Computed values

CoCd2 intermetallic (Fddd) by MACE-MPA-0 (machine-learned potential) → cell volume per atom 18.2 Å³/atom
AuTaS3 (Cmcm), at 12 GPa by SevenNet-l3i5 (machine-learned potential) → cell volume per atom 16.9 Å³/atom
magnesium vanadium oxide (Mg2V3O8) (C2/m), +3% biaxial strain in the (001) plane by MACE-MPA-0 (machine-learned potential) → cell volume per atom 11.3 Å³/atom
AgAuZnSiTe4 (I-4) by DFT-HSE06 → cell volume per atom 29.7 Å³/atom
SiSeS (Pm) by HSE06+D3 → cell volume per atom 28.2 Å³/atom
neodymium scandium antimonide (NdScSb) (I4/mmm) by DFT-PBEsol → cell volume per atom 26.7 Å³/atom
niobium monosulfide (P-6m2), +2% biaxial strain in the (10-10) plane by DFT-r2SCAN → cell volume per atom 16.0 Å³/atom [experimental value: unstrained NbS (P-6m2): volume 15.55 Å³/atom (diffraction)]
barium bismuth iodide (Ba4BiI5) (Immm) by PET-OMat-S+D3(BJ) (machine-learned potential) → cell volume per atom 48.3 Å³/atom